Computed values

When NbTi3C4 (Cmmm) is calculated with PET-OMat-S (machine-learned potential), the cell volume per atom is 10.5 Å³/atom.
Experimentally, unstrained AgInO2 (R-3m) has a volume of 14.63 Å³/atom (diffraction). We ran SOGGA on delafossite AgInO2 (R-3m) (+2% uniaxial strain along [11-20]) and found that its cell volume per atom is 14.7 Å³/atom.
We ran HSE on RbCrF6 (R-3) ((0001)-plane biaxial strain: -2.4%) and found that its cell volume per atom is 15.9 Å³/atom.
We ran r²SCAN on L12 MgAl3 and found that its cell volume per atom is 17.2 Å³/atom.
When CsK4H5 (C2/m) ((001)-plane biaxial strain: -1.5%) is calculated with LDA, the cell volume per atom is 21.7 Å³/atom.
We ran GGA-PBEsol on Cd3Mg2SeTe4 (I-4m2) (at 2 GPa) and found that its cell volume per atom is 30.8 Å³/atom.
When Al5Sb3As2 (Cm) (+2.25% biaxial strain in the (001) plane) is calculated with GGA-PBEsol, the cell volume per atom is 27.2 Å³/atom.
When Sn3GeSe8 (P2/m) is calculated with r²SCAN+rVV10, the cell volume per atom is 25.5 Å³/atom.